## erbium monosilicide (ErSi) (space group Cmcm)
HSE06 results
mean atomic volume: 20.8 Å^3/atom
observed: volume = 20.49 Å³/atom (diffraction)